{"compound": "orthorhombic Mn₂B", "method": "r2SCAN", "cell volume per atom [A^3/atom]": 9, "experimental value": "Mn2B (I4/mcm): volume 9.29 Å³/atom (diffraction)"}
{"compound": "LaGd15Cu16O48", "space_group": "R32", "method": "HSE06", "cell volume per atom [A^3/atom]": 11}
{"compound": "Na₅H₇Se₄O₁₈", "space_group": "#2", "system": "neutral missing O atom", "method": "r2SCAN", "net moment change per monovacancy (ΔM_vac) [μB]": 0.00}
{"compound": "LiTl₃O₂", "space_group": "#12", "method": "HSE06", "calculated E_g [eV]": 1.4}
{"compound": "Ba3Sn2", "space_group": "P43212", "method": "r2SCAN", "ρ [g/cm^3]": 5.36, "signed distance to the hull of all other phases (positive above) [meV atom⁻¹]": -3, "cohesive energy per atom [eV per atom]": 3.33}
{"compound": "Zr₄N", "space_group": "#64", "method": "r2SCAN", "elongation of the equilibrium crystal habit": 1.04, "flatness of the Wulff construction": 1.09, "relative area of the most exposed facet family in the Wulff construction [%]": 36, "average surface energy of the equilibrium crystal shape [J/m^2]": 1.923, "formation energy ΔE_f for a 5 nm crystallite [eV per atom]": -0.536, "sphericity of the equilibrium crystal shape": 0.96}
{"compound": "YMnSn2", "space_group": "C2/m", "method": "r2SCAN", "K_0 [GPa]": 59}
{"compound": "PrBi7In8O24", "space_group": "P1", "method": "r2SCANh", "remark": "4f moments left out", "net spin moment [μ_B/atom]": 0.0}
{"compound": "NbNiGe(112) slab", "space_group": "#62", "system": "spin polarization neglected", "method": "r2SCAN", "specific surface energy [J/m^2]": 2.0}
{"compound": "CuScW₂O₈", "space_group": "#15", "method": "r2SCAN", "formation energy [eV per atom]": -2.4}
{"compound": "YbB₁₂(100) slab", "space_group": "#225", "method": "r2SCAN+rVV10", "specific surface energy [J/m^2]": 2.9}
{"compound": "SnI₄", "space_group": "#14", "system": "substitutional Te impurity at the I site", "method": "the study of a defect in DD-RSH-CAM (with r2SCAN+rVV10's lattice and size correction)", "DD-RSH-CAM donor transition level below the conduction band minimum [eV]": 2.38, "defect acceptor level above the VBM (DD-RSH-CAM) [eV]": 2.53, "DD-RSH-CAM energy separation between the deepest defect level and the nearer of the VBM and CBM [eV]": 1.48}
{"compound": "Ti₂Ni₂In", "space_group": "#136", "method": "r2SCAN", "ρ [g/cm^3]": 7.40, "signed distance to the hull of all other phases (positive above) [meV atom⁻¹]": -67, "cohesive energy per atom [eV per atom]": 4.64, "total density of states (TDOS) at E_F [per eV per atom]": 0.63}
{"compound": "chalcopyrite CdSiP₂", "method": "HSE06", "formation energy [eV per atom]": -0.3, "experimental value": "formation enthalpy -0.2819 eV/atom"}
{"compound": "Cu₅O₂(AsO₄)₂(101) slab", "space_group": "#2", "method": "r2SCAN+U+rVV10", "specific surface energy [J/m^2]": 0.9}
{"compound": "MgSc₂S₄ thiospinel", "method": "HSE06", "calculated smallest valence-to-conduction band separation at the same k-point [eV]": 2.61, "experimental value": "band gap 3.0 eV (powder, 300 K, optical)"}
{"compound": "TcFe12", "space_group": "R-3", "system": "(21-31) surface", "method": "r2SCAN", "specific surface energy [J/m^2]": 2.7}
{"compound": "Ni3Sn-type ZrNi₃(101̄1) slab", "system": "spin polarization neglected", "method": "PBEsol", "specific surface energy [J/m^2]": 2.6}
{"compound": "Tb₂Sc₃Si₄", "space_group": "#14", "method": "r2SCAN", "mean energy for a set of vacant lattice sites [eV]": 1.81}
{"compound": "BiAsS3", "space_group": "Pnma", "method": "HSE06", "calculated smallest valence-to-conduction band separation at the same k-point [eV]": 1.18}
{"compound": "defect chalcopyrite ZnGa₂Te₄", "space_group": "#82", "method": "G0W0 from r2SCAN (with r2SCAN's spin-orbit coupling added)", "calculated G0W0+SOC direct–fundamental gap difference [eV]": 0.14}
{"compound": "CaCu5-type YCu₅", "space_group": "#191", "method": "r2SCAN", "spin polarization of the current (negative for minority spin) [%]": 0.00, "lowest intraband plasma frequency over all polarization directions [eV]": 4.94, "ω_p (maximum over directions) [eV]": 7.48, "ρλ [10⁻¹⁶ Ω m²]": 10.1, "resistivity–mean free path product along the most favorable axis [10⁻¹⁶ Ω m²]": 6.7, "resistivity × electron MFP, worst axis [10⁻¹⁶ Ω m²]": 13.5}
{"compound": "Zr₃BiTe(001) slab", "space_group": "#129", "method": "r2SCAN+rVV10", "specific surface energy [J/m^2]": 0.2}
{"compound": "CaMgGa3", "space_group": "I-4m2", "system": "(112) surface", "method": "r2SCAN", "specific surface energy [J/m^2]": 0.8}